First-principles data

When the neutral point defect Va_Y (3-fold site) in Y3Si (space group Pnma) (32-atom cell, Y-rich) is calculated with r²SCAN+rVV10 (remark: doubtful: it includes the strain energy of another functional's geometry), the formation energy is 2.32 eV.
We ran DFT-HSE06 on the point defect Na_Ca in CaGe3S4 (space group Pm) (1 in 4) and found that its computed widest gap near the Fermi level is 0.932 eV and its computed gap between filled and empty levels is 0.000 eV.
We ran DFT-HSE06 on the (010) Ge3O4 surface (space group Pbam) (20.9 Å film) and found that its surface energy is 0.31 J/m2.
When the (100) InSbSe3 surface (space group Pnma) (10.1 Å film) is calculated with HISS, the computed band gap is 1.53 eV. In experiments on bulk InSbSe3 (Pnma), the band gap is 0.92 eV (optical measurement).
When a neutral Fe vacancy in CaFeOSe (space group Pnma) (32-atom cell, from the pure elements) is calculated with DFT-r2SCAN, the formation energy is 0.93 eV.
We ran DFT-PBEsol on a (10-10)-cut slab of YNi2Ge (about 10 Å thick (on the ordered crystal's own axes), with Pt for the outermost Ni) and found that its mean distance to the nearest neighbour is 2.498 Å, its height between the outermost atoms is 9.265 Å and its distance from a replaced site to the nearest atom of the rest of the film is 2.472 Å.
When the point defect In_Zn in MnZnTi2O6 (space group R3) (1 in 4) is calculated with DFT-PBEsol, the net spin moment of the cell is 19 μB and the largest spin moment on one atom is 4.009 μB.
We ran HISS on the neutral point defect Va_N in U2AsN2 (space group P-3m1) (30-atom cell) and found that its net spin moment of the cell is 21 μB and its largest spin moment on one atom is 1.648 μB.
When AgZnPSO3 (space group P1) is calculated with DFT-PBEsol, the bulk modulus is 57 GPa.
We ran DFT-HSE06 on the point defect F_N (site 1 of 2) in Zr3CN2 (space group P-6m2) (1 in 12) and found that its substitution energy is -0.35 eV.
When the (010) Pd3Au4Cu surface (space group C2/m) (8.0 Å film) is calculated with EAM (force field), the surface energy is 1.32 J/m2.
When the point defect Sb_S (next to 2 Be) in BeHgZnS3 (space group Imm2) (1 in 15) is calculated with DFT-r2SCAN, the net spin moment of the cell is 1 μB and the largest spin moment on one atom is 0.167 μB.
We ran DFT-HSE06 on Li5AgV2S6Se2 (space group Cm) and found that its electron effective mass is 2.32 m_e.
When the point defect Ni_Co in Sr2CoTeO6 (space group P21/c) (1 in 4) is calculated with r²SCAN+rVV10, the net spin moment of the cell is 11 μB and the largest spin moment on one atom is 2.637 μB.
When Cu3Si2 (space group R-3m) is calculated with PET-OMat-S (machine-learned potential) (remark: without LO-TO splitting), the highest zone-center phonon is 323 cm-1.
When the (010) surface of V3Cu (space group Cmmm) (7.8 Å film) is calculated with HISS, the density of states within about 0.2 eV of the Fermi level is 0.560 states/eV per atom.
We ran DFT-PBEsol on the (110) surface of CaLa2Ni2 (space group Cmmm) (12.1 Å film) and found that its surface energy is 0.93 J/m2.
When BeZn2SSe2 (space group Imm2) is calculated with sX-LDA, the computed smallest direct gap is 2.883 eV.
We ran DFT (LDA) on V6IrNi (space group Pm-3) and found that its density of states within about 0.4 eV of the Fermi level is 1.044 states/eV per atom.
When the (110) Fe5Co3PtNi surface (space group P4mm) (7.7 Å film) is calculated with HSEsol, the magnetic moment is 2.31 μB/atom.
When the (001) Ba2SnBi2 surface (space group Immm) (10.2 Å film) is calculated with DFT-r2SCAN, the density of states within about 0.2 eV of the Fermi level is 0.513 states/eV per atom.
When the (11-20) Ta2WMoC4 surface (space group P3m1) (4.4 Å film) is calculated with optB88-vdW, the density of states within about 0.2 eV of the Fermi level is 0.592 states/eV per atom.
When the (110) Pt4Ag surface (space group I4/m) (13.3 Å film) is calculated with r²SCAN+rVV10, the surface energy is 2.68 J/m2.
When the (11-20) Zr3Ta2AlC2 surface (space group P3m1) (6.3 Å film) is calculated with HISS, the density of states within about 0.2 eV of the Fermi level is 0.459 states/eV per atom.
We ran PBEsol+DMFT on the (110) HfFeRhAl surface (space group F-43m) (6.5 Å film) and found that its largest lasting moment of a d shell in the paramagnet is 1.208 μB, its largest instantaneous moment of a d shell is 2.045 μB and its mass enhancement of the quasiparticles is 1.895.
We ran DFT-PBEsol on the point defect In_Mg (4-fold site) in RbMg4Sb3 (space group R-3m) (1 in 16) and found that its substitution energy is 1.08 eV.
We ran DFT-r2SCAN on a (010)-cut slab of TiNiCu2 (about 8 Å thick (on the ordered crystal's own axes), with Co for the outermost Cu) (remark: doubtful) and found that its work function is 4.24 eV.
We ran PBEsol+SOC on the point defect Fe_Mn in CaMnC2O6 (space group R-3) (1 in 4) and found that its net spin moment of the cell is 19 μB, its largest spin moment on one atom is 4.487 μB and its largest orbital moment on one atom, in size is 0.620 μB.
When monoclinic V6C5 (space group C2/m) is calculated with vdW-DF-C09 (remark: doubtful: it includes the strain energy of another functional's geometry), the formation energy is -0.69 eV/atom.
When the point defect Zr_Ti in Ti4Co7Ge6 (space group Im-3m) (1 in 8) is calculated with PET-MAD-S 1.6 (machine-learned potential), the substitution energy is -0.37 eV.
When C15 TaV2 is calculated with DFT-r2SCAN, the lattice constant a is 7.101 Å, the density is 10.49 g/cm³, the mean distance to the nearest neighbour is 2.655 Å and the mean distance from V to its 6 nearest neighbours is 2.510 Å. In the lab, it shows a = 7.16 Å (diffraction).
We ran r²SCAN+rVV10 on the point defect Br_S (site 2 of 3) in SnPtS3Te (space group P3m1) (1 in 12) and found that its density of states within about 0.4 eV of the Fermi level is 0.409 states/eV per atom.